Simulation summary

We ran r2SCAN+rVV10 on CeThO₄ [P6₃mc] and found that its K0 is 177 GPa.
We ran r2SCAN, without spin-orbit coupling, over all directions on CaScAl₃O₇ [P1̄] and found that its me* is 0.50 mₑ.
When the (310) facet of Zr₃NbO [Pm3̄m] is calculated with r2SCAN, the surface formation energy is 1.93 J m-2.
We ran r2SCAN+rVV10 on PbBiCuO₂Te [P4/nmm] (orbitals: Bi Cu O Pb Te) and found that its exfoliation energy per unit area is 26.4 meV Å⁻², its Bi s contribution to the monolayer valence band maximum is 0.00 %, its relative Bi-p weight at the valence band edge of the isolated layer is 2 %, its Cu s contribution to the monolayer valence band maximum is 0.00 %, its Cu d-orbital contribution to the VBM of an isolated layer is 25 % and its O s contribution to the monolayer valence band maximum is 0.00 %.
We ran r2SCAN on the (331) facet of Cs₂SiF₆ [Fm3̄m] and found that its surface formation energy is 0.17 J m-2.
When Ag2MoO4 [Fd-3m] is calculated with r2SCAN+U+rVV10, the K0 is 92 GPa.
We ran r2SCAN on the (0001) facet of WNi₂P₄ [P6̄m2] (spin polarisation off) and found that its surface formation energy is 1.01 J m-2.
We ran PBE0 on Y₃Be₂P₄N₁₁ [P4bm] and found that its formation enthalpy is -1.17 eV/atom.
When the (001) facet of AgCd₂AlS₄ [I4̄2m] is calculated with r2SCAN, the surface formation energy is 0.58 J m-2.
When CsZr₃Ta₆N₁₂ [P31m] (spin polarisation off) is calculated with r2SCAN, the formation enthalpy is -1.31 eV/atom.
When Be₄ZrN₄ [C2/c] is calculated with HSE06 with spin-orbit coupling where it matters, averaged at 300 K, over all directions, the average hole effective mass (HSE06) is 0.69 mₑ.
We ran r2SCAN on VSb2 [I4/mcm] and found that its atomic volume is 21.4 A^3/atom. In experiments on it, the volume is 20.18 Å³/atom (293 K, diffraction).
We ran r2SCAN on NdTa₃O₉ [Pmc2₁] (spin polarisation off) and found that its density is 7.71 g/cm^3.
When the (111) facet of YGe₂ [Cmcm] is calculated with r2SCAN, the surface formation energy is 0.72 J m-2.
When ordered Mg₀.₂₅Zn₀.₇₅Se [P4̄3m] is calculated with r2SCANh, the theoretical minimum vertical gap between the valence and conduction bands is 2.72 eV, the theoretical energy gap including spin-orbit interaction is 2.60 eV, the density is 4.72 g/cm^3 and the signed distance to the hull of all other phases (positive above) is 14 meV/atom.
When Cu₃Ga₄Se₈ [P4̄] is calculated with r2SCAN+rVV10, the K0 is 59 GPa.